First-principles data

We ran LAK on Ta$_{2}$NbN$_{3}$ (tantalum niobium nitride) (P$\bar{6}$) (+1.5% biaxial strain parallel to (0001)) and found that its theoretical band gap is 0.0 eV.
When ZnIn2S4 (P63mc) is measured, the band gap is 2.5 eV (hexagonal, powder, 300 K, UV-Vis diffuse reflectance). When ZnIn2S4 (P63mc) is calculated with r²SCAN+rVV10, the theoretical smallest direct gap is 0.477 eV.
When plutonium dodecaboride (Fm$\bar{3}$m) (uniaxially strained by +2% along [001]) is calculated with LDA, the density of states within about 0.4 eV of the Fermi level is 0.297 states/eV per atom, the spin polarisation near the Fermi level is 33.14 % and the largest spin moment on one atom is 4.196 μB.
We ran r²SCAN on SiGe (I$\bar{4}$) and found that its hole mass (harmonic mean over directions) is 0.159 m_e, its shear modulus (Hill average) is 63.39 GPa, its Young's modulus (Hill average) is 152.1 GPa, its elastic constant C11 is 158.8 GPa and its elastic constant C12 is 41.98 GPa.
We ran PET-OMat-S (machine-learned potential) on Cr3Rh4 (I4/mmm) (-1.5% biaxial strain in the (001) plane) and found that its energy relative to the unstrained cell is 6.516 meV/atom and its mean in-plane stress, positive in tension is -5.543 GPa.
We ran HSE06 on the Co-Pt-Ni compound Co$_{2}$Pt$_{2}$Ni$_{3}$ (C2/m) (remark: doubtful: it relaxed to a cell whose proportions differ from the given one's by over 8%) and found that its theoretical band gap is 0.0 eV.
We ran r²SCAN+D3(BJ) on Ti$_{2}$SiAsTe$_{2}$ (P$\bar{4}$m2) and found that its bulk modulus is 55 GPa.
We ran HSE06 on MnIn$_{2}$S$_{2}$Se$_{2}$ (C2) (120° spin spiral) and found that its largest spin moment on one atom is 4.422 μB and its energy relative to the parallel start is -2.963 meV per Mn atom.
When the Ta-Al compound Ta$_{2}$Al$_{3}$ (C2/m) is calculated with BEEF-vdW, the density of states within about 0.2 eV of the Fermi level is 0.441 states/eV per atom.
We ran r²SCAN on Hf5ZrN2 (C2) and found that its mean distance from the N site to its 6 nearest neighbours is 2.236 Å.
When ZrIrSi (Pnma) is measured, the band gap is 0 eV (C37 (Co2Si type), a metal, no gap). We ran TM on ZrIrSi (zirconium iridium silicide) (Pnma) and found that its theoretical band gap is 0.0 eV.
When SrYAgSe$_{3}$ (strontium yttrium silver selenide) (Cmcm) (+1.5% biaxial strain parallel to (100)) is calculated with MACE-MPA-0 (machine-learned potential), the energy relative to the unstrained cell is 2.854 meV/atom and the mean in-plane stress, positive in tension is 1.143 GPa.
As measured, ZnSe (F-43m) has a formation enthalpy of -163 kJ/mol (298 K). We ran SevenNet-l3i5 (machine-learned potential) on 4H-ZnSe (P63mc) (started as P63mc (form 2)) and found that its formation energy is -0.7 eV per atom.
When Hf$_{6}$Al$_{2}$O (hafnium aluminum oxide) (P$\bar{3}$m1) is calculated with LAK, the density of states within about 0.2 eV of the Fermi level is 0.694 states/eV per atom.
We ran MACE-MPA-0 (machine-learned potential) on Cu$_{2}$CdSiS$_{2}$Se$_{2}$ (Fmm2) and found that its formation energy is -0.4 eV per atom.
When LaLuH2O2S2 (Pm) is calculated with HSE06, the volume is 17 Å³ per atom.
We ran optB86b-vdW on the La-Ir-Ga compound LaIrGa$_{2}$ (Cmcm) (remark: doubtful: it includes the strain energy of another functional's geometry) and found that its formation energy is -0.7 eV per atom.
When Cu2HgSnSe4 (tetragonal, I-42m) is measured, the density is 6.47 g/cm³. When Cu$_{2}$HgSnSe$_{4}$ (copper mercury tin selenide) (I$\bar{4}$) is calculated with r²SCAN, the density is 6.402 g/cm³, the mean distance to the nearest neighbour is 2.467 Å, the lattice constant a is 5.813 Å, the lattice constant c is 11.70 Å and the mean distance from the Hg site to its 4 nearest neighbours is 2.680 Å.
We ran vdW-DF3-opt2 on CaAl$_{2}$SnO$_{6}$ (calcium aluminum tin oxide) (P$\bar{3}$m1) and found that its electron effective mass is 0.32 electron masses.
Experiment gives unstrained PbTe (rock salt, Fm-3m) a band gap of 0.19 eV (4 K, earlier experiment). We ran PBEsol0 on lead telluride (P6$_{3}$/mmc) (uniaxially strained by +2% along [0001]) and found that its theoretical band gap is 1.0 eV.
We ran MACE-MPA-0 (machine-learned potential) on YCu$_{2}$As$_{2}$ (yttrium copper arsenide) (P$\bar{3}$m1) (remark: without LO-TO splitting) and found that its highest zone-center phonon is 190 cm⁻¹.
When IrTaO4 (P2/c) is calculated with PBEsol, the electron effective mass is 0.64 electron masses.
As measured, unstrained NbB2 (P6/mmm) has a Debye temperature of 606 K (calorimetric, low temperature, acoustic modes only convention, low-temperature heat capacity). When niobium diboride (P6/mmm) (using the WB$_{2}$ cell parameters) is calculated with HSE06, the elastic Debye temperature is 912.1 K.
When Ti$_{2}$Fe$_{2}$Rh$_{2}$SiAl (P$\bar{4}$m2) is calculated with r²SCAN, the formation energy is -0.7 eV per atom.
We ran HSE06 on a sheet of HfZrTi$_{2}$Se$_{8}$ (hafnium zirconium titanium selenide) (uniaxially strained in-plane by +1%, normal to a shortest lattice vector, remaining dimensions unchanged) and found that its ionization energy is 5.8 eV.
We ran r²SCAN on InAl$_{2}$C (indium aluminum carbide) (P6$_{3}$/mmc) and found that its volume is 15 Å³ per atom.
In the lab, C6H4ClNO2 (P-1) at ambient pressure shows a volume of 11.04 Å³/atom (90 K, diffraction). When C6H4ClNO2 (P-1) (at 1.5 GPa) is calculated with r²SCAN+D3(BJ), the volume is 10 Å³ per atom.
We ran PBEsol on the W-Cr-Mn compound W$_{2}$CrMn$_{3}$ (R$\bar{3}$m) and found that its magnetic moment is 0.1 μB per atom.
We ran HSE06 on In$_{5}$GaTe$_{8}$ (indium gallium telluride) (I$\bar{4}$) and found that its density of states within about 0.4 eV of the Fermi level is 0.253 states/eV per atom.
When CaCd$_{2}$S$_{3}$ (calcium cadmium sulfide) (C2/m) is calculated with HLE16, the electron effective mass is 0.52 electron masses.
When HfSnPtSe$_{6}$ (hafnium tin platinum selenide) (P3m1) is calculated with rev-vdW-DF2, the volume is 24 Å³ per atom.
When Hg$_{3}$BeS$_{2}$Se$_{2}$ (Cmm2) is calculated with r²SCAN (remark: doubtful: two programs disagree under PBEsol), the extinction coefficient at 589 nm is 0.511.